We ran PET-OMAD-S (machine-learned potential) on orthorhombic Ta₂O₅ (tantala) (space group Cmmm) (-1% axial strain in the [010] direction) (remark: without LO-TO splitting) and found that its highest-frequency Γ mode without LO–TO splitting is 843 cm⁻¹.

When NbV (space group Pm-3m) (on the lattice of NbW) is calculated with PET-OMat-S (machine-learned potential) (remark: without LO-TO splitting), the highest-frequency Γ mode without LO–TO splitting is 204 cm⁻¹.

In the lab, unstrained GaS (β, P63/mmc) shows a highest zone-centre phonon of 359.9 cm⁻¹ (298 K, A1g mode, Raman). We ran PBE+D3(BJ) on GaS (space group P-6m2) (on the lattice of GaSe) (remark: without LO-TO splitting) and found that its highest-frequency Γ mode without LO–TO splitting is 323 cm⁻¹.

When tetragonal RhCuAl₂ (space group P4/mmm) is calculated with SevenNet-0 (machine-learned potential) (remark: doubtful: it relaxed to a cell whose proportions differ from the given one's by over 8%; without LO-TO splitting), the highest-frequency Γ mode without LO–TO splitting is 357 cm⁻¹.

When orthorhombic ordered PbHf₀.₅Ti₀.₅O₃ (space group Amm2) is calculated with DFT (PBE) (remark: without LO-TO splitting), the highest-frequency Γ mode without LO–TO splitting is 772 cm⁻¹.

When cubic MoAl₂ (space group Fm3̄m) is calculated with DFT (r2SCAN) (remark: doubtful; without LO-TO splitting), the highest-frequency Γ mode without LO–TO splitting is 275 cm⁻¹.

We ran MACE-MPA-0 (machine-learned potential) on rhombohedral ScAlO₃ (scandium aluminate) (space group R32) (remark: without LO-TO splitting) and found that its highest-frequency Γ mode without LO–TO splitting is 730 cm⁻¹.

When orthorhombic InAuS (space group Cmme) is calculated with SevenNet-0 (machine-learned potential) (remark: without LO-TO splitting), the highest-frequency Γ mode without LO–TO splitting is 335 cm⁻¹.

When monoclinic ordered Ga₀.₂₅Al₀.₇₅P₀.₅As₀.₅ (space group Pm) is calculated with DFT (PBE) (remark: without LO-TO splitting), the highest-frequency Γ mode without LO–TO splitting is 421 cm⁻¹.

When hexagonal PdNi₃In₂ (space group P6̄m2) is calculated with PET-OMat-S (machine-learned potential) (remark: without LO-TO splitting), the highest-frequency Γ mode without LO–TO splitting is 274 cm⁻¹.

We ran GFN1-xTB (tight binding) on SnSi3C4 (space group P-43m) (remark: without LO-TO splitting) and found that its highest-frequency Γ mode without LO–TO splitting is 727 cm⁻¹.

Experimentally, unstrained CuCl (F-43m) has a highest zone-centre phonon of 173 cm⁻¹ (single crystal, 80 K, Raman). When gamma-copper(I) chloride (+1% axial strain in the [001] direction) is calculated with RPBE (remark: without LO-TO splitting), the highest-frequency Γ mode without LO–TO splitting is 105 cm⁻¹.